## SrLa2Se4 [I-42d]
HSE06 results
atomic volume: 27.2 Å3/atom

## Al4 Au5 [Immm]
r²SCAN results
atomic volume: 16.5 Å3/atom

## Al6 Ca5 O14 [Cmc2_1]
r²SCAN results
atomic volume: 12.7 Å3/atom
observed: volume = 12.70 Å³/atom (diffraction)

## Al8 N1 Sb7 [C2]
r2SCAN+rVV10 results
atomic volume: 25.7 Å3/atom

## Ca1 Nb1 O4 [P-1]
HSEsol results
atomic volume: 13.8 Å3/atom

## Mg15Hf48CrN16 [Fmm2]
r²SCAN results
atomic volume: 17.7 Å3/atom

## Au1 Cl1 O3 Se1 [P-1]
r2SCAN+rVV10 results
atomic volume: 17.5 Å3/atom
observed: volume = 17.79 Å³/atom (diffraction)

## Al2 Ba1 Te4 [P4/nbm]
HSE06+D3 results
atomic volume: 32.8 Å3/atom
observed: volume = 34.77 Å³/atom (diffraction)

## 1:2 ordered perovskite Ba3MgNb2O9
r2SCAN+rVV10 results
atomic volume: 13.6 Å3/atom
observed: volume = 13.64 Å³/atom (diffraction)

## Ag1 Rh1 Te4 [P2/m]
r2SCAN+rVV10 results
atomic volume: 26.3 Å3/atom

## Co1 Nb5 [Cmmm]
r²SCAN results
atomic volume: 16.6 Å3/atom

## Hg1 Mg2 Se3 [Cc]
r²SCAN results
atomic volume: 27.2 Å3/atom

## In1 Pr1 Pt4 [F-43m]
r²SCAN results
atomic volume: 18.8 Å3/atom

## La2 Ni4 Sb3 Zn1 [P-4m2]
r²SCAN results
atomic volume: 19.3 Å3/atom

## Ga1 Gd3 O6 [Cmc2_1]
r2SCAN+rVV10 results
atomic volume: 13.7 Å3/atom
observed: volume = 13.90 Å³/atom (293 K, diffraction)

## Bi15 Ga1 O64 V16 [I-4m2]
r²SCAN results
atomic volume: 14.1 Å3/atom

## Hf5 Sc1 [P-62m]
r²SCAN results
atomic volume: 22.5 Å3/atom

## Al1 Ca1 Si1 Zn2 [Imm2]
r²SCAN results
atomic volume: 18.2 Å3/atom

## Cu5 S7 Sn2 [C2]
r²SCAN results
atomic volume: 19.5 Å3/atom
observed: volume = 19.59 Å³/atom (293 K, diffraction)

## Sr3Ag4Ga4 [Immm]
r²SCAN results
atomic volume: 24.3 Å3/atom

## Bi15 O48 Os1 Sc16 [P1]
r²SCAN results
atomic volume: 13.6 Å3/atom

## HP-Bi2O3
r²SCAN results
atomic volume: 16.1 Å3/atom
observed: Bi2O3 (P-421c): volume = 16.88 Å³/atom (diffraction)

## Co1 Fe1 La2 O8 Sr2 [Pm]
r2SCAN+U results
atomic volume: 13.4 Å3/atom

## O7 Pb2 Tb2 [Fd-3m]
r2SCAN+rVV10 results
atomic volume: 13.8 Å3/atom

## Co1 O6 Y3 [Cmc2_1]
r2SCANh results
atomic volume: 13.2 Å3/atom

## Co1 Ga3 Lu2 [P-3m1]
r²SCAN results
atomic volume: 18.0 Å3/atom
observed: Co1 Ga3 Lu2 (P63/mmc): volume = 18.46 Å³/atom (diffraction)

## W54C [P4/mmm], no spin
r²SCAN results
atomic volume: 15.8 Å3/atom

## Fe2 In1 Y6 [Immm]
r²SCAN results
atomic volume: 26.5 Å3/atom

## Nb5 Sb4 [I4/m]
r²SCAN results
atomic volume: 21.5 Å3/atom
observed: volume = 21.02 Å³/atom (diffraction)

## Hg1 Pd3 [I4/mmm]
r²SCAN results
atomic volume: 16.1 Å3/atom

## C1 Hf8 N15 Zr8 [R3m], no spin
r²SCAN results
atomic volume: 11.9 Å3/atom

## Sc2Ti2O7 [C2/m]
r2SCAN+rVV10 results
atomic volume: 13.0 Å3/atom